First-principles data

In the lab, La2Zr2O7 (Fd-3m) shows a volume of 14.26 Å³/atom (diffraction). r²SCAN predicts that pyrochlore lanthanum zirconium oxide has an atomic volume of 14 Å³/atom.

r2SCAN+rVV10 predicts that Mn2Se3 in C2/m has an atomic volume of 21 Å³/atom.

r2SCAN+rVV10 gives hexagonal Rb2NaP in P63/mmc, No. 194 an atomic volume of 33 Å³/atom.

r²SCAN gives cubic Ta6Cu8Be15 in Fm-3m, No. 225 an atomic volume of 11 Å³/atom.

PBEsol predicts that cubic La2Rh6B in Fm-3m, No. 225 has an atomic volume of 16 Å³/atom.

r²SCAN gives Fe3Al2B2 in Cmmm (no spin) an atomic volume of 9 Å³/atom.

r²SCAN gives tetragonal La8Ge5Te in I-4, No. 82 an atomic volume of 30 Å³/atom.

r2SCAN+rVV10 predicts that orthorhombic Y3SiTe2 in Immm, No. 71 has an atomic volume of 28 Å³/atom.

r²SCAN predicts that orthorhombic Fe13Ga3 in Amm2, No. 38 has an atomic volume of 12 Å³/atom.

r2SCAN+rVV10 gives monoclinic AgInTeSe in Cc, No. 9 an atomic volume of 30 Å³/atom.

r²SCAN predicts that orthorhombic Co3Al2Ge2 in Immm, No. 71 has an atomic volume of 13 Å³/atom.

r2SCAN+rVV10 predicts that orthorhombic MgBe2H6 in Ibam, No. 72 has an atomic volume of 9 Å³/atom.

r²SCAN gives orthorhombic Mn3Fe in Pmmm, No. 47 an atomic volume of 13 Å³/atom.

r²SCAN predicts that RuAl2 in Fddd has an atomic volume of 14 Å³/atom.

As measured, Mn3GaN (Pm-3m) has a volume of 11.85 Å³/atom (diffraction). r²SCAN gives cubic manganese gallium nitride (Mn3GaN) in Pm-3m, No. 221 an atomic volume of 13 Å³/atom.

In experiments on Ti2Ga (P63/mmc), the volume is 16.15 Å³/atom (diffraction). r²SCAN gives hexagonal Ti2Ga in P63/mmc, No. 194 an atomic volume of 16 Å³/atom.

r²SCAN predicts that B2 TiCo in Pm-3m has an atomic volume of 13 Å³/atom.

r2SCAN+rVV10 gives monoclinic Ni2InGe in P21/m, No. 11 an atomic volume of 15 Å³/atom.

In the lab, GdMgPd (P-62m) shows a volume of 21.88 Å³/atom (diffraction). r²SCAN gives hexagonal GdMgPd in P-62m, No. 189 an atomic volume of 22 Å³/atom.

Experimentally, TaMoN (P4/nmm) has a volume of 12.34 Å³/atom (diffraction). PBEsol gives tetragonal TaMoN in P4/nmm, No. 129 an atomic volume of 12 Å³/atom.

r2SCAN+rVV10 predicts that cubic Hg3Se2F2 in I213, No. 199 has an atomic volume of 20 Å³/atom.

r²SCAN predicts that tetragonal La2Co2O3S2 in I4/mmm, No. 139 has an atomic volume of 16 Å³/atom.

r²SCAN predicts that orthorhombic V3C2 in Immm, No. 71 has an atomic volume of 10 Å³/atom.

Experiment gives LiIr3 (Imm2) a volume of 13.57 Å³/atom (diffraction). r²SCAN predicts that orthorhombic LiIr3 in Imm2, No. 44 has an atomic volume of 14 Å³/atom.